Simulation summary

compound & space group & theory & remark & atomic volume [Å^3/atom] & experiment \\
\hline
perovskite LaRhO$_3$ & - & DFT-PBE & - & 12.8 & volume 12.43 Å³/atom (294 K, diffraction) \\
TaPt$_3$ & P2$_1$/m & BEEF-vdW & - & 16.1 & volume 15.35 Å³/atom (diffraction) \\
beta-Mo$_2$N & - & optB88-vdW & - & 12.1 & volume 11.76 Å³/atom (diffraction) \\
alpha-SeO$_2$ & - & r²SCAN0 & - & 14.8 & volume 14.65 Å³/atom (173 K, diffraction) \\
GaF$_3$ & R$\bar{3}$c & revPBE+D3 & - & 12.1 & volume 11.77 Å³/atom (293 K, diffraction) \\
Mn$_3$Ta$_2$O$_8$ & I4$_1$/a & r²SCAN+rVV10 & - & 11.8 & volume 11.81 Å³/atom (100 K, diffraction) \\
Co$_2$SiO$_4$ & Pnma & revPBE+D3 & D3 may have made this false & 10.5 & volume 10.56 Å³/atom (300 K, diffraction) \\
MgZn2-type ScFe$_2$ & - & DFT-r2SCAN & - & 14.6 & ScFe2 (Fd-3m): volume 14.53 Å³/atom (diffraction) \\
greenockite (CdS) & - & MS2 & - & 25.2 & volume 25.12 Å³/atom (diffraction) \\
Eu$_2$W$_3$O$_{12}$ & C2/c & revPBE+D3 & D3 may have made this false & 14.3 & volume 13.89 Å³/atom (diffraction) \\
CuF & F-43m & PET-MAD (a learned potential that was trained on r²SCAN), at its own relaxed structure and not DFT's & - & 13.6 & - \\
CsNbB$_2$O$_6$ & Pmn2$_1$ & r²SCAN0 & - & 14.6 & volume 14.58 Å³/atom (diffraction) \\
Cd4P2I3 & Pbca & r²SCAN0 & - & 29.2 & volume 28.83 Å³/atom (diffraction) \\
rock-salt HoN & - & rev-vdW-DF2 & - & 14.2 & volume 14.44 Å³/atom (diffraction) \\
C15 LuIr$_2$ & - & AM05 & - & 17.0 & volume 17.25 Å³/atom (diffraction) \\
LaNiC2 & Amm2 & DFT (LDA) & - & 13.2 & - \\